DFT results

With HSE06, we obtain for cubic Mg6TiO8 [Fm-3m] (-0.75% uniaxial deformation along [001]) a volume per atom of 10 Å3/atom. Calculations on tetragonal ordered MgGe0.5Si0.5N2 [I-4] with r²SCAN yield a volume per atom of 11 Å3/atom. With GGA-PBEsol, we obtain for hexagonal Ca3As2P [P-62m] a volume per atom of 25 Å3/atom. With optPBE-vdW, we obtain for tetragonal YRu2Ga2C [P4/mmm] a volume per atom of 16 Å3/atom. With r²SCAN, we obtain for tetragonal LiBrF4 [I-4] a volume per atom of 15 Å3/atom. Calculations on orthorhombic Cu3MoN4 [Pmn2_1] with GGA-PBEsol yield a volume per atom of 11 Å3/atom. With LDA, we obtain for Sr2CaPd3Si6 [C2/m] a volume per atom of 19 Å3/atom. Calculations on monoclinic ordered BaRhSi1.5Ge1.5 [C2] with MACE-MPA-0 (machine-learned potential) yield a volume per atom of 21 Å3/atom. With r2SCAN+SOC, we obtain for orthorhombic Ag2TiSeTe2 [Cmc2_1] a volume per atom of 29 Å3/atom. Calculations on tetragonal Pd2Au [I4/mmm] with LDA yield a volume per atom of 15 Å3/atom. With GGA-PBEsol, we obtain for tetragonal LiZn2InO4 [I-42m] a volume per atom of 12 Å3/atom. With rVV10, we obtain for monoclinic ordered InGaTe0.5S2.5 [Cm] a volume per atom of 25 Å3/atom. Calculations on cubic Ba2RuH6 [Fm-3m] with GGA-PBEsol yield a volume per atom of 14 Å3/atom. Calculations on BaRu2C2 [I4/mmm] with BLYP yield a volume per atom of 18 Å3/atom. Calculations on cubic Ta3Ni [Pm-3n] with LDA yield a volume per atom of 16 Å3/atom. With MACE-MPA-0 (machine-learned potential), we obtain for tetragonal Ti4CuZn [P4/mmm] a volume per atom of 16 Å3/atom. With rev-vdW-DF2, we obtain for VNb2W3 [P4/mmm] a volume per atom of 16 Å3/atom. With r2SCAN+D3(BJ), we obtain for rhombohedral Sc2GeO4 [R-3m] a volume per atom of 14 Å3/atom. With EAM (force field), we obtain for tetragonal AuAg3 [I4/mmm] (biaxial ε∥ = -3%, (001) plane) a volume per atom of 17 Å3/atom. In the lab, TiRuSi (Ima2) shows a volume of 14.16 Å³/atom (diffraction). Calculations on TiRuSi [Pnma] with GGA-PBEsol yield a volume per atom of 14 Å3/atom. Calculations on trigonal ScGaAlN3 [P3m1] (biaxial ε∥ = -0.75%, (0001) plane) with PET-MAD-S 1.6 (machine-learned potential) yield a volume per atom of 10 Å3/atom. Calculations on hexagonal HfCuGa [P-6m2] with GGA-PBEsol yield a volume per atom of 16 Å3/atom. With GFN1-xTB (tight binding), we obtain for tetragonal ordered Ge0.75Si0.25 [P-4m2] (pressure: 8 GPa) a volume per atom of 22 Å3/atom. Calculations on ZrPtNi4 [F-43m] (at 5 GPa) with LDA yield a volume per atom of 12 Å3/atom. With r²SCAN, we obtain for tetragonal LaPtSb [I4_1md] a volume per atom of 26 Å3/atom. In experiments on Te (P3121), the volume is 34.00 Å³/atom (diffraction). Calculations on trigonal tellurium [P3_121] with LDA (remark: doubtful: it relaxed to a cell whose proportions differ from the given one's by over 8%) yield a volume per atom of 32 Å3/atom. With rigid-ion Morse (force field), we obtain for BaSr2MgSi2O8 [P-3m1] a volume per atom of 14 Å3/atom. Calculations on Ir2RhCu [I-4m2] with SevenNet-0 (machine-learned potential) yield a volume per atom of 14 Å3/atom. Calculations on In3TeSeS [P3m1] with SevenNet-l3i5 (machine-learned potential) (remark: doubtful: it relaxed to a cell whose proportions differ from the given one's by over 8%) yield a volume per atom of 27 Å3/atom. In experiments on CaAg2Ge2 (I4/mmm), the volume is 20.49 Å³/atom (diffraction). With OFR2, we obtain for tetragonal CaAg2Ge2 [I4/mmm] a volume per atom of 20 Å3/atom. With PET-MAD-S 1.6 (machine-learned potential), we obtain for monoclinic ordered Cs0.25Rb0.25Li0.5Br0.25Cl0.75 [Cm] a volume per atom of 30 Å3/atom. Calculations on tetragonal Zr2CuGe [P4/mmm] with HSEsol yield a volume per atom of 17 Å3/atom.